Simulation summary

| Compound | Symmetry | Case | Functional | Remark | ω$_{max}$(Γ) [cm⁻¹] | experimental value |
|---|---|---|---|---|---|---|
| B$_3$PAsSb | Cm | - | DFT (r2SCAN) | without LO-TO splitting | 759 | - |
| Pb4PBiO | I4mm | on the lattice of Ba4PBiO | DFT (PBEsol) | without LO-TO splitting | 369 | - |
| Al$_2$Co$_3$V | P4/mmm | using the ZrCo$_3$Al$_2$ cell parameters | DFT (PBEsol) | without LO-TO splitting | 291 | - |
| CaCs$_2$H$_2$F$_2$ | I4/mmm | 4 GPa | PBE0+SOC | without LO-TO splitting | 1078 | - |
| N | P42/mnm | at 2 GPa | CHGNet 0.3.0+D3(BJ) (machine-learned potential) | without LO-TO splitting | 2399 | N2 (Pa-3) at ambient pressure: highest zone-centre phonon = 2328 cm⁻¹ (Raman) |
| Zn$_2$BeMnO$_4$ | I$\bar{4}$2m | using the MgBeZn$_2$O$_4$ cell parameters | PBE0 | without LO-TO splitting | 689 | - |
| Co$_3$Fe$_2$Mn | P4/mmm | - | PET-OMat-S (machine-learned potential) | without LO-TO splitting | 283 | - |
| Hg$_2$SrAs$_2$ | R$\bar{3}$m | - | PET-MAD-S 1.6 (machine-learned potential) | without LO-TO splitting | 158 | - |
| CuRuTi$_4$ | P4/mmm | - | hybrid DFT (HSE06) | without LO-TO splitting | 344 | - |
| MoSiSb | P4/nmm | - | DFT (PBEsol) | without LO-TO splitting | 383 | - |
| Rb2LiRhBr6 | P-3m1 | +3% uniaxial strain along [11-20], other dimensions held | DFT (r2SCAN) | without LO-TO splitting | 285 | - |
| BaPdCdGa | R3m | -1% uniaxial strain along [0001] | hybrid DFT (HSE06) | without LO-TO splitting | 159 | - |
| NbAlO$_4$ | Pnc2 | +2.4% [100] uniaxial strain | hybrid DFT (HSE06) | without LO-TO splitting | 889 | - |
| Ag$_2$LaSrSi$_2$ | P$\bar{3}$m1 | - | SevenNet-l3i5 (machine-learned potential) | without LO-TO splitting | 221 | - |
| NO$_2$ | Im$\bar{3}$ | - | DFT-LDA | without LO-TO splitting | 1811 | highest zone-centre phonon = 1724 cm⁻¹ (Raman) |
| PbSe$_2$ | I4/mcm | under biaxial strain of -0.75% in the (001) plane | DFT (PBEsol) | without LO-TO splitting | 259 | - |
| Sr2SnO4 | P21/m | at 4 GPa | DFT (r2SCAN) | without LO-TO splitting | 732 | - |
| Pb$_4$SSe$_2$Te | R3m | - | GFN1-xTB (tight binding) | without LO-TO splitting | 268 | - |
| CaMg2Al2Se6 | P1 | - | DFT (PBEsol) | without LO-TO splitting | 376 | - |
| AgBiSeS | P3m1 | using the YAgSeS cell parameters | hybrid DFT (HSE06) | without LO-TO splitting | 312 | - |
| Cu$_4$Cd$_4$As$_3$P | I4mm | using the Mg$_4$Cu$_4$As$_3$P cell parameters | PET-OMAD-S (machine-learned potential) | without LO-TO splitting | 309 | - |
| CaSr$_2$O$_3$ | P$\bar{3}$m1 | +1% equibiaxial strain in (0001), other strain components zero | DFT (PBEsol) | without LO-TO splitting | 455 | - |
| SnGe5 | P3m1 | at 1.5 GPa | DFT (r2SCAN) | without LO-TO splitting | 288 | - |
| CuAg$_3$Cl$_4$ | I$\bar{4}$2m | +3.6% equibiaxial strain in (100), other strain components zero | DFT (PBEsol) | without LO-TO splitting | 213 | - |
| 1T-VSe$_2$ | - | +1.6% equibiaxial strain in (0001), other strain components zero | r²SCAN+D3(BJ) | without LO-TO splitting | 301 | - |
| MnSi$_2$ | P6$_4$22 | - | DFT (r2SCAN) | without LO-TO splitting | 477 | - |
| LiZnPtSn | F-43m | - | PET-OMAD-S (machine-learned potential) | without LO-TO splitting | 333 | - |
| TaS$_4$ | P4/mcc | - | DFT (PBEsol) | without LO-TO splitting | 376 | - |
| ZnBa$_2$Ge | Fm$\bar{3}$m | using the Ba$_2$ZnSn cell parameters | DFT (PBEsol) | without LO-TO splitting | 91 | - |
| ZrHf$_2$N$_2$ | R3m | - | PET-MAD-S 1.6 (machine-learned potential) | without LO-TO splitting | 572 | - |
| LiO | P4$_2$/mnm | uniaxial strain ∥ [100]: +1.6%, transverse dimensions constant | PET-OMat-S (machine-learned potential) | without LO-TO splitting | 839 | unstrained LiO (P63/mmc): highest zone-centre phonon = 790 cm⁻¹ (powder, Raman) |
| Al$_2$In$_2$P$_3$Sb | R3m | - | PET-OMat-S (machine-learned potential) | without LO-TO splitting | 418 | - |